{"formula": "Zr₃IrGa₅ intermetallic", "sg": "P6̄2m", "xc": "optB88-vdW", "near-Fermi-level density of states (DOS, window half-width ≈ 0.2 eV) [states/eV per atom]": 0.413}
{"formula": "MgSeTe₂Zn₂", "sg": "P3m1", "xc": "r²SCAN", "V/N [Å³ per atom]": 28.0}
{"formula": "Ti4N3", "sg": "I4/mmm", "xc": "OFR2", "theoretical band gap [eV]": 0.00}
{"formula": "LaPtGe2As", "sg": "I4mm", "xc": "PBEsol", "compression modulus [GPa]": 105}
{"formula": "carbon dioxide (CO₂)", "sg": "R3̄c", "xc": "HSE06+D3(BJ)", "lowest optical phonon frequency at Γ (imaginary shown as negative) [1/cm]": 10.20}
{"formula": "N₂OZr₂", "sg": "C2/m", "xc": "HSE06", "theoretical band gap [eV]": 3.29}
{"formula": "gallium monoarsenide (GaAs)", "sg": "P4₂/mnm", "xc": "r²SCAN+D4", "V/N [Å³ per atom]": 23.7, "experimental value": "GaAs (F-43m): volume = 22.59 Å³/atom (diffraction)"}
{"formula": "PdCuSn2", "sg": "Fm-3m", "xc": "vdW-DF2", "remark": "without LO-TO splitting", "maximum zone-center phonon frequency (no LO-TO splitting) [1/cm]": 78}
{"formula": "ScAuGaAl4", "sg": "P4/mmm", "xc": "PBEsol", "formation enthalpy [eV per atom]": -0.35}
{"formula": "Ge₂MgO₈Zn₃", "sg": "R3̄m", "xc": "r²SCAN", "harmonic mean of the directional hole effective masses [mₑ]": 1.231, "ω_max(Γ) of the simulation cell [1/cm]": 758.8, "excess enthalpy over a mechanical mixture of Fd3̄m Mg₂GeO₄ and Fd3̄m Zn₂GeO₄ [meV atom⁻¹]": -2.431}
{"formula": "Y2SiTe", "sg": "C2/m", "xc": "HSE06", "V/N [Å³ per atom]": 27.0}
{"formula": "CrFeCoPb intermetallic", "sg": "F4̄3m", "xc": "MGGAC", "remark": "doubtful: the cells may be in different spin or electronic states, so their differences needn't come from the stated change", "net magnetic moment μ [μB/atom]": 1.42}